Calculated properties

Crystal  Symmetry  System  expt.  Theory  Remark  Result
Sr₂GeTe₄  Ama2  -  -  vdW-DF3-opt2  -  calculated widest gap near the Fermi level 0.553 eV; calculated gap between filled and empty levels 0.553 eV
InSn₂Br₅  Fmmm  -  -  HSE06  -  calculated widest gap near the Fermi level 3.003 eV; calculated gap between filled and empty levels 3.003 eV
delafossite CuGaO2  R-3m  Te substituting for Cu, 14.3% Te  undoped CuGaO2 (R-3m): band gap = 2.55 eV (powder, optical absorption)  HSE06  -  calculated widest gap near the Fermi level 0.744 eV; calculated gap between filled and empty levels 0.000 eV; net spin moment of the cell 1 μB; largest spin moment on one atom 0.283 μB
AsOF  Pna21  -  -  HSE06+D3(BJ)  -  calculated widest gap near the Fermi level 5.437 eV; calculated gap between filled and empty levels 5.437 eV
AgBSe₂  P1  substitutional Sb on the Se site (Sb_Se) (site 2 of 4), sublattice concentration 1/16  -  GW (G0W0@r²SCAN)  -  calculated widest gap near the Fermi level 0.903 eV; calculated gap between filled and empty levels 0.903 eV
YFBr2  -  neutral Y vacancy in a sheet, 36-atom cell  -  HSE06  -  calculated widest gap near the Fermi level 2.047 eV; calculated gap between filled and empty levels 0.371 eV; net spin moment of the cell 1 μB; largest spin moment on one atom 0.192 μB
SrV₄O₁₀  P1̄  -  -  r²SCAN  -  calculated widest gap near the Fermi level 1.843 eV; calculated gap between filled and empty levels 0.663 eV
Rb2KTlBr4  P2/m  -  -  DD-r²SCANH  -  calculated widest gap near the Fermi level 6.322 eV; calculated gap between filled and empty levels 6.322 eV
Hf2FePtSb2  I-42d  neutral Pt-on-Sb antisite, 24-atom cell  -  PBEsol  doubtful  calculated widest gap near the Fermi level 0.362 eV
Pb₄SnSe₂Te₃  Fmm2  substitutional Sb on the Pb site (Sb_Pb) (site 3 of 4), sublattice concentration 1/12  -  GAM  -  calculated widest gap near the Fermi level 0.232 eV; calculated gap between filled and empty levels 0.000 eV
HfZr₂TiS₈  Cm  -  -  LDA  -  calculated widest gap near the Fermi level 0.388 eV; calculated gap between filled and empty levels 0.388 eV
Ga₆Al₂NP₇  Pm  -  -  PBEsol  -  calculated widest gap near the Fermi level 0.719 eV; calculated gap between filled and empty levels 0.719 eV
MgZnSSe  Pm  substitutional Br on the Se site (Br_Se) (site 3 of 4), 12.5% Br substitution  -  HSE06  -  calculated widest gap near the Fermi level 2.762 eV; calculated gap between filled and empty levels 0.000 eV
MgBeSi₂P₄  I4̄  -  -  r²SCAN  -  calculated widest gap near the Fermi level 1.584 eV; calculated gap between filled and empty levels 1.584 eV
BaAs₂O₆  C2/c  -  -  HSE06  -  calculated widest gap near the Fermi level 5.130 eV; calculated gap between filled and empty levels 5.130 eV
chalcopyrite-type zinc germanium phosphide  -  substitutional Si on the Zn site (Si_Zn), sublattice concentration 1/8  undoped ZnGeP2 (I-42d): band gap = 2.0 eV (single crystal, absorption edge and electroreflectance)  AK13  -  calculated widest gap near the Fermi level 0.959 eV; calculated gap between filled and empty levels 0.000 eV
β-bismuth monoiodide  -  -  band gap = 0.14 eV (ARPES on cleaved)  LDA  -  calculated widest gap near the Fermi level 0.397 eV; calculated gap between filled and empty levels 0.397 eV
BeP2  C2/c  B substituting for Be (site 2 of 2), 1 in 8  -  HSE06  -  calculated widest gap near the Fermi level 0.964 eV; calculated gap between filled and empty levels 0.000 eV
tetragonal lead titanate  P4mm  substitutional Pt on the Ti site (Pt_Ti), sublattice concentration 1/6  -  HSE06  -  calculated widest gap near the Fermi level 3.297 eV; calculated gap between filled and empty levels 3.297 eV
PtBr2I2  P-1  -  -  DD-RSH-CAM  -  calculated widest gap near the Fermi level 1.893 eV; calculated gap between filled and empty levels 1.893 eV
manganese antimony telluride  P1̄  substitutional Cr on the Mn site (Cr_Mn) (site 2 of 2), sublattice concentration 1/4  -  HSE06  not the ground state  calculated widest gap near the Fermi level 0.217 eV; calculated gap between filled and empty levels 0.217 eV; net spin moment of the cell 19 μB; largest spin moment on one atom 4.398 μB
hafnium trisulfide  P2₁/m  -  optical gap = 2.8 eV (ZrSe3 type, optical absorption)  LDA  -  calculated widest gap near the Fermi level 0.960 eV; calculated gap between filled and empty levels 0.960 eV
Cd6SSeTe4  Cm  -  -  MN12-SX  -  calculated widest gap near the Fermi level 1.263 eV; calculated gap between filled and empty levels 1.263 eV
SnGe₃Si₁₀  Cm  substitutional P on the Ge site (P_Ge) (site 1 of 3), sublattice concentration 1/6  -  HSE06  -  calculated widest gap near the Fermi level 0.621 eV; calculated gap between filled and empty levels 0.000 eV